formula & space group & case & theory & remark & result & observed \\
\hline
ZrTaWSi$_6$ & P2 & +1.5% uniaxial strain along [010] & rSCAN & - & D(E) averaged from about 0.2 eV below to about 0.2 eV above E$_F$ 0.286 states/eV per atom & - \\
MgZnSSe & P3m1 & -0.8% uniaxial strain along [0001] & PBEsol & without LO-TO splitting & maximum zone-center phonon frequency (no LO-TO splitting) 350 1/cm & - \\
LaCuPb & P6$_3$/mmc & - & PBE & - & enthalpy of formation -0.41 eV atom⁻¹ & - \\
wurtzite aluminum arsenide & - & - & PBE & - & K$_0$ 67 GPa & AlAs (zincblende, F-43m): bulk modulus 77 GPa \\
BST50 & P4/mmm & -1.2% uniaxial strain along [100] & PBE & - & calculated E$_{gap}$ 1.81 eV & Ba0.5Sr0.5TiO3 (alloy, Pm-3m): optical gap 3.05 eV (film, spin-coated at 5500 rpm on Si(100), annealed 850 C, reflectance Tauc plot) \\
rock-salt LaP & Fm-3m & +3% biaxial strain in the (001) plane & PBE+D3(BJ) & - & cell volume per atom 28.4 Å³ per atom & unstrained LaP (Fm-3m): volume 27.34 Å³/atom (diffraction) \\
CaMgGe & F$\bar{4}$3m & - & r2SCAN & - & enthalpy of formation -0.57 eV atom⁻¹ & - \\
WMo2N3 & P63/mmc & at 5 GPa & r2SCAN & - & D(E) averaged from about 0.4 eV below to about 0.4 eV above E$_F$ 0.441 states/eV per atom & - \\
ordered Zr$_{0.5}$Ti$_{0.5}$Se$_2$ & P$\bar{4}$m2 & at 1.5 GPa & PBEsol & - & volumetric strain -1.665 % & - \\
ordered W$_{0.5}$Mo$_{0.5}$N & P$\bar{3}$m1 & -0.5% biaxial strain in the (0001) plane & SevenNet-l3i5 (machine-learned potential) & - & strain energy 0.933 meV/atom; average in-plane stress (tensile positive) -2.956 GPa & - \\
Sc2InN3 & I4/mmm & +1.5% uniaxial strain along [110] & PBEsol & - & strain energy 2.205 meV/atom; tension-positive uniaxial stress 4.231 GPa & - \\
In3SbSe6 & - & sheet & HSE03 & doubtful & ionization potential 5.96 eV & - \\
ordered PdSi$_{0.25}$Ge$_{0.75}$ & P2$_1$/m & at 12 GPa & PBEsol & - & D(E) averaged from about 0.4 eV below to about 0.4 eV above E$_F$ 0.259 states/eV per atom & - \\
ordered Sc$_{0.5}$In$_{0.5}$N & P3m1 & - & PBE & - & lowest zone-center optical phonon frequency (negative if imaginary) 120.1 1/cm; mean electronic dielectric constant ε$_∞$ 6.951; orientationally averaged refractive index in the long-wavelength limit 2.636 & - \\
AuSbAsCl & R3m & - & MACE-MPA-0 (machine-learned potential) & doubtful: it relaxed to a cell whose proportions differ from the given one's by over 8% & cell volume per atom 29.7 Å³ per atom & - \\
K2S & Pnma & - & PBEsol & - & cell volume per atom 29.9 Å³ per atom & K2S (Fm-3m): volume 33.65 Å³/atom (diffraction) \\
NaBeSb & P6$_3$/mmc & -2.4% biaxial strain in the (0001) plane, other dimensions held & SevenNet-0+D3(BJ) (machine-learned potential) & - & strain energy 13.03 meV/atom; average in-plane stress (tensile positive) -4.199 GPa & - \\
ordered Mo$_{0.25}$W$_{0.75}$Si$_2$ & C2/m & - & MACE-MPA-0 (machine-learned potential) & without LO-TO splitting & maximum zone-center phonon frequency (no LO-TO splitting) 402 1/cm & - \\
PtCoNi$_2$B$_2$ & Fmm2 & on the lattice of FeCoNi2B2 & PBE & - & magnetic moment 0.15 μB/atom & - \\
MgFeSn$_2$H$_6$ & Amm2 & - & PBE & - & density ρ 4.533 g cm⁻³; average distance from each atom to its closest neighbor 1.686 Å; unit-cell parameter a 5.359 Å; cell parameter along the b axis 3.219 Å; c-axis length 13.74 Å; average Fe-site bond length (4 nearest neighbors) 1.661 Å & - \\
goethite (HFeO$_2$) & - & -0.75% biaxial strain in the (001) plane & CHGNet 0.3.0 (machine-learned potential) & not the ground state & strain energy 0.609 meV/atom; average in-plane stress (tensile positive) -1.446 GPa & - \\
ordered Cd$_{0.5}$Hg$_{0.5}$Te & P3m1 & +0.5% uniaxial strain along [11-20] & PET-OMAD-S (machine-learned potential) & - & lowest zone-center optical phonon frequency (negative if imaginary) 18.90 1/cm & - \\
L12 MnZn$_3$ & - & - & PBE & not the ground state & C$_{12}$ 68.35 GPa; C$_{44}$ 64.50 GPa; maximum spin magnetic moment on a single atom 3.000 μ_B; Drude ħω_p (rms average over x, y and z) 6.392 eV; mean ρ$_0$ × λ over crystal directions 8.504 10⁻¹⁶ Ω m²; ν$_{VRH}$ 0.281 & MnZn3 (α): ordered moment 2.5 μB (for Mn, neutron diffraction) \\
α-stannous oxide & P4/nmm & -0.8% biaxial strain in the (001) plane & revPBE+D3(BJ) & - & lowest zone-center optical phonon frequency (negative if imaginary) 107.0 1/cm & - \\